CsNaSnF6 (Pbcn): theory against experiment

### Volume
| source | value | notes |
|---|---|---|
| r²SCAN | 17.18 Å³/atom | calculated |
| experiment | 17.40 Å³/atom | diffraction |